Crystal & Symmetry & System & Functional & Atomic volume [Å^3/atom] & experimental value \\
\hline
C₁₀H₈BrN₃O₂ & P2₁/m, monoclinic & -1% biaxial strain in the (001) plane & PET-OMAD-S+D3(BJ) (machine-learned potential) & 10 & unstrained C10H8BrN3O2 (P21/m): volume 11.20 Å³/atom (250 K, diffraction) \\